First-principles data

When Ag2In2GeSe6 (Cc) is calculated with HSE06, the unit cell dimension a is 12.950 Å, the unit-cell parameter b is 7.630 Å, the cell length c is 12.886 Å and the β angle is 109.09 degrees. Experimentally, it has a = 12.692, b = 7.492, c = 12.644 Å (on the paper's own axes).
We ran RPBE on Ba₂O₁₁Te₂V₂ (P2₁/m) and found that its unit cell dimension a is 7.881 Å, its unit-cell parameter b is 7.920 Å, its cell length c is 10.026 Å and its β angle is 94.34 degrees.
We ran revTPSS on B31 nickel monosilicide and found that its unit cell dimension a is 5.101 Å, its unit-cell parameter b is 3.348 Å and its cell length c is 5.484 Å. Measurements on it find a = 5.15, b = 3.35, c = 5.6 Å (powder, X-ray diffraction, on the paper's own axes).
When Pb (Fm-3m) is calculated with HSE06+D3, the unit cell dimension a is 4.861 Å. When it is measured, a = 4.949 Å (fcc).
We ran BEEF-vdW on zircon-type scandium(III) phosphate and found that its unit cell dimension a is 6.680 Å and its cell length c is 5.833 Å. As measured, it has a = 6.578, c = 5.796 Å (tetragonal).
We ran revPBE on Cu₂O₂Sr (I4₁/amd) and found that its unit cell dimension a is 5.637 Å and its cell length c is 9.852 Å. Measurements on it find a = 5.48, c = 9.82 Å.
We ran BEEF-vdW on reedmergnerite (BNaO₈Si₃) and found that its unit cell dimension a is 6.886 Å, its unit-cell parameter b is 7.282 Å, its cell length c is 7.520 Å, its lattice angle α is 115.29 degrees, its β angle is 100.83 degrees and its γ is 106.62 degrees. When it is measured, a = 7.839, b = 12.373, c = 6.807 Å (triclinic feldspar, B ordered in T1o, single crystal, 300 K, C-1 setting, single-crystal X-ray diffraction, on the paper's own axes).
We ran PBE+D3 on FO₅PbSeV (Pbca) and found that its unit cell dimension a is 8.176 Å, its unit-cell parameter b is 13.043 Å and its cell length c is 9.883 Å. Experimentally, FO5PbSeV (Pbca) has a = 8.147, b = 13.026, c = 9.812 Å (293 K, diffraction, on the paper's own axes).